DFT results

CdBe2S3 (cadmium beryllium sulfide) (Cc, #9) | DFT-r2SCAN | hole mass (harmonic mean over directions): 0.616 m_e
NaAg2AsO4(100) slab (I-42m, #121), d_slab = 12.3 Å | r2SCAN+D3(BJ)-ATM | electron affinity: 5.16 eV
Cs2TeOF4 (Cmcm, #63), neutral Cs-site vacancy (12-fold site), cell size N_atoms = 32 | DFT-r2SCAN | mean outward shift of the defect site's first shell of neighbours: 0.202 Å | largest shift of a host atom: 0.619 Å
Ru3Ir (P63/mmc) | HISS | calculated band gap: 0.00 eV
Ti7VSi8 (titanium vanadium silicide) (Pmmm, #47) | DFT-r2SCAN | density of states within about 0.4 eV of the Fermi level: 0.569 states/eV per atom
IrW3O8 (iridium tungsten oxide) (Immm, #71) | DFT-PBEsol | density of states within about 0.4 eV of the Fermi level: 0.487 states/eV per atom
BaSn2Te3 (barium tin telluride) (P-3m1, #164) | optB88-vdW | hole mass (harmonic mean over directions): 0.188 m_e
ZrPbO4 (zirconium lead oxide) (C2/c, #15) | DFT-HSE06 | calculated widest gap near the Fermi level: 2.993 eV | calculated gap between filled and empty levels: 2.993 eV
ordered BaSe1.5S0.5 (P1, #1), Bi-on-Se substitution (site 2 of 3), site fraction 1/18 | DFT-r2SCAN | mean distance from the doped site to its 2 nearest neighbours: 2.635 Å
SiSe2 (P-4m2, #115) | rVV10 | volume: 25.4 Å³ per atom [lab value: SiSe2 (Ibam): volume = 28.28 Å³/atom (diffraction)]
Sn2S3, sheet | PBEsol+D3(BJ) | electron affinity: 4.54 eV
FeIr2Pd intermetallic (R-3m, #166), (11-20)-oriented surface, d_slab = 6.7 Å | SevenNet-l3i5 (machine-learned potential) | surface energy: 1.74 J/m²